Computed values

tetragonal F1 N2 Ti2 (I4/mmm)
functional: r²SCAN
cell volume per atom: 11 Å³ per atom

orthorhombic Al9 Co2 Sc3 (Immm)
functional: r²SCAN
shear modulus G: 71 GPa
Young modulus: 173 GPa

Mn4SiO4(TeO3)Cl2 (P21/m)
functional: r2SCAN+U+rVV10
formation energy: -2.0 eV atom⁻¹

CaN2 (I4/mmm)
functional: r²SCAN
bulk modulus K: 87 GPa
expt.: bulk modulus 89 GPa (298 K, synchrotron powder XRD in a diamond-anvil cell)

double perovskite Ba<sub>2</sub>MgWO<sub>6</sub>
functional: r2SCAN+U
formation energy: -3.0 eV atom⁻¹

orthorhombic Fe2 Sc3 Si3 (Cmcm)
functional: r²SCAN
total magnetic moment per atom: 0.0 μB/atom

hexagonal Hf3 La1 N4 (P6<sub>3</sub>/mmc)
functional: r²SCAN
total magnetic moment per atom: 0.0 μB/atom

orthorhombic In1 S3 Y1 (Pnma)
functional: r2SCANh
remark: the crystal is unstable
energy change ΔE on losing sulfur as a solid: 0.474 eV per S atom

KVN2 (Fd-3m)
functional: r²SCAN
total magnetic moment per atom: 0.0 μB/atom

monoclinic Ba3 Mo1 O6 (11-3) (P2<sub>1</sub>/c)
functional: r²SCAN
ionization potential: 5.2 eV

wurtzite BP (P63mc), (10-10) surface
functional: r²SCAN
ionization potential: 5.0 eV

tetragonal Na3PS4 (P-421c)
functional: r²SCAN
cell volume per atom: 21 Å³ per atom
expt.: volume 21.44 Å³/atom (300 K, diffraction)

monoclinic ordered ZnTe<sub>0.5</sub>S<sub>0.5</sub> (010) (Cm)
functional: r²SCAN
E<sub>surf</sub>: 0.3 J/m2

tetragonal ordered Mg<sub>0.4</sub>Cd<sub>0.2</sub>Zn<sub>0.4</sub>Te (100) (I-4m2)
functional: r2SCAN+rVV10
E<sub>surf</sub>: 0.4 J/m2

erlichmanite (OsS<sub>2</sub>), (111) slab
functional: r²SCAN
E<sub>surf</sub>: 1.8 J/m2

orthorhombic Cd1 Na1 O4 V1 (Cmcm)
functional: HSE
calculated E<sub>g</sub>^dir: 4.70 eV